According to PET-OMAD-S (machine-learned potential), tetragonal Au$_{2}$ZnSiS$_{4}$ (space group I$\bar{4}$2m) (at 2 GPa) has an average volume per atom of 20 A^3/atom.
At the r²SCAN+D3(BJ) level, Hf3S2Se3Te (space group P3m1) (-1.2% biaxial strain in the (0001) plane) shows an average volume per atom of 24 A^3/atom.
At the EAM (force field) level, orthorhombic WMo (space group Ama2) (-0.8% biaxial strain in the (010) plane) shows an average volume per atom of 16 A^3/atom.
At the PET-OMat-S (machine-learned potential) level, hexagonal AlCu (space group P6$_{3}$/mmc) shows an average volume per atom of 14 A^3/atom. When AlCu (C2/m) is measured, the volume is 14.03 Å³/atom (diffraction).
According to PBE, Cs2LiBiCl6 (space group P4/mmm) has an average volume per atom of 33 A^3/atom.
According to PET-OMat-S (machine-learned potential), orthorhombic AgCu$_{5}$Sb$_{2}$ (space group Amm2) (-1% biaxial strain in the (001) plane) has an average volume per atom of 16 A^3/atom.
According to PET-OMat-S (machine-learned potential), trigonal Y$_{3}$Sc$_{2}$AlN$_{6}$ (space group P3m1) (+1.2% uniaxial strain along [11-20]) has an average volume per atom of 13 A^3/atom.
According to r²SCAN+rVV10, monoclinic HfPdSe$_{4}$ (space group P2/m) has an average volume per atom of 23 A^3/atom.
At the non-SCC DFTB (tight binding) level, β-trisilicon tetranitride (space group P6$_{3}$/m) (-2.4% biaxial strain in the (10-10) plane) shows an average volume per atom of 10 A^3/atom. Experiment gives unstrained Si3N4 (P63/m) a volume of 10.40 Å³/atom (295 K, diffraction).
According to GFN1-xTB (tight binding), monoclinic GeSi$_{3}$ (space group P2/m) (+1.6% biaxial strain in the (001) plane) has an average volume per atom of 23 A^3/atom.
According to WC, chalcopyrite CGSe (space group I$\bar{4}$2d) has an average volume per atom of 22 A^3/atom. When it is measured, the volume is 21.76 Å³/atom (293 K, diffraction).
According to LDA, hexagonal Ru$_{6}$Ge$_{2}$Si (space group P$\bar{6}$) (-1% biaxial strain in the (0001) plane) has an average volume per atom of 14 A^3/atom.
At the PBE+D4 level, perovskite KMgF3 (space group Pm-3m) (-1.5% uniaxial strain along [110]) shows an average volume per atom of 13 A^3/atom. In experiments on unstrained KMgF3 (Pm-3m), the volume is 12.67 Å³/atom (diffraction).
At the PBE+U level, orthorhombic Na$_{2}$Co$_{2}$C$_{3}$O$_{9}$ (space group Amm2) shows an average volume per atom of 14 A^3/atom.
At the PBEsol level, tetragonal PbAl$_{2}$ZrO$_{6}$ (space group I$\bar{4}$2m) shows an average volume per atom of 10 A^3/atom.
According to PBEsol, monoclinic LaPb$_{2}$TaO$_{6}$ (space group C2/m) (+2.4% biaxial strain in the (001) plane) has an average volume per atom of 15 A^3/atom.
At the PBEsol level, AgBi (space group Fm-3m) shows an average volume per atom of 25 A^3/atom.
According to PET-OMat-S (machine-learned potential), PbSnSeTe (space group R3m) has an average volume per atom of 32 A^3/atom.
According to LDA, hexagonal InCuGa$_{2}$O$_{4}$ (space group P$\bar{6}$m2) has an average volume per atom of 12 A^3/atom.
According to PBE, monoclinic CoNiO$_{2}$ (space group P2/m) has an average volume per atom of 9 A^3/atom.
According to PET-MAD-S 1.6 (machine-learned potential), trigonal Ga$_{2}$AlN$_{3}$ (space group P3m1) (-0.8% biaxial strain in the (10-10) plane) has an average volume per atom of 11 A^3/atom.
According to PBE, tetragonal dibarium germanate (Ba$_{2}$GeO$_{4}$) (space group I4/mmm) has an average volume per atom of 16 A^3/atom.
At the PBE level, Cd4As2S (space group P3m1) (-2% biaxial strain in the (0001) plane) shows an average volume per atom of 29 A^3/atom.
According to GFN1-xTB (tight binding), 3C-metallic silver has an average volume per atom of 19 A^3/atom. In the lab, Ag (Fm-3m) shows a volume of 16.87 Å³/atom (diffraction).